Computed values

crystal; space group; case; experiment; functional; result
wurtzite AlSb; P63mc; +2.4% (0001) biaxial strain; -; GGA-PBEsol; "E(ε) − E(0) 11.94 meV per atom; mean in-plane stress (negative in compression) 2.652 GPa"
HfSiO4; Cmmm; -; HfSiO4 (I41/amd): volume = 10.73 Å³/atom (diffraction); WC; cell volume per atom 10.1 Å³ per atom
HfZr3O8; Pm; -; -; GGA-PBEsol; calculated smallest direct gap 4.375 eV
HfZr3C2N2; Cm; -1.5% (001) biaxial strain; -; DFT-LDA; "distance from C to its farthest first-shell neighbor 2.297 Å; perpendicular strain ε⊥ along the (001) normal 0.820 %"
NbW3; Fm-3m; -; -; GGA-PBEsol; "average DOS within approximately ±0.2 eV of the Fermi level 0.407 states/eV per atom; average Fermi velocity 7.849 10⁵ m/s; Hill shear modulus 130.3 GPa; Hill Young's modulus EH 339.9 GPa; c11 493.5 GPa; c12 187.6 GPa"
VSnS2Se2; P3m1; +2.25% (0001) biaxial strain; -; DFT-LDA; net magnetization 0.17 Bohr magnetons per atom
Ba3HfTi2O9; P4mm; uniaxial [001] strain of -2%; -; MACE-MPA-0 (machine-learned potential); cell volume per atom 13.6 Å³ per atom
Hf2ZrN2; R3m; -; -; GGA-PBE; cell volume per atom 14.2 Å³ per atom